MACE-MPA-0 (machine-learned potential) gives C1 N2 Ti3 (P-3m1, trigonal) a bulk modulus B_0 of 273 GPa.

MACE-MPA-0 (machine-learned potential) gives Co1 Cu2 Pt1 (Pmmm, orthorhombic) a bulk modulus B_0 of 168 GPa.

MACE-MPA-0 (machine-learned potential) gives Co2 I1 N1 (P3m1, trigonal) a bulk modulus B_0 of 51 GPa.

MACE-MPA-0 (machine-learned potential) gives Hf1 O8 Sn2 Zr1 (Pmmm, orthorhombic) a bulk modulus B_0 of 192 GPa.

PBEsol predicts that defect chalcopyrite CdGa2Se4 (I-4) has a bulk modulus B_0 of 37 GPa. Experiment gives CdGa2Se4 (I-4) a bulk modulus of 42 GPa (defect chalcopyrite, high-pressure X-ray diffraction).

LDA gives iridium a bulk modulus B_0 of 391 GPa. In the lab, it shows a bulk modulus of 362 GPa.

MACE-MPA-0 (machine-learned potential) gives Li2CdSiTe4 (I-4) a bulk modulus B_0 of 24 GPa.

GFN1-xTB (tight binding) predicts that In2Ga3AlN6 (Pm) has a bulk modulus B_0 of 90 GPa.

PET-OMat-S (machine-learned potential) gives SnPb5Si2 (P3m1) a bulk modulus B_0 of 33 GPa.

MACE-MPA-0+D3(BJ) (machine-learned potential) gives Cu2GaAlO4 (C2/m) a bulk modulus B_0 of 160 GPa.

PET-OMat-S (machine-learned potential) predicts that cubic perovskite SrCrO3 (Pm-3m) has a bulk modulus B_0 of 153 GPa. In experiments on it, the bulk modulus is 178 GPa (perovskite, 298 K, high-pressure x-ray diffraction).

GFN1-xTB (tight binding) gives In3P2As (C222) a bulk modulus B_0 of 62 GPa.

PBEsol gives Cd2 Se1 Te1 (R3m, rhombohedral) a bulk modulus B_0 of 46 GPa.

PBEsol gives C2 Hf1 Zr1 (P4/mmm, tetragonal) a bulk modulus B_0 of 245 GPa.

MACE-MPA-0 (machine-learned potential) predicts that Sr2TiBiO6 (P4/mmm) has a bulk modulus B_0 of 126 GPa.

LDA gives cobalt monoaluminide (Pm-3m, cubic) (using the RuAl cell parameters) a bulk modulus B_0 of 93 GPa. In the lab, unstrained CoAl (CsCl type, Pm-3m) shows a bulk modulus of 162 GPa.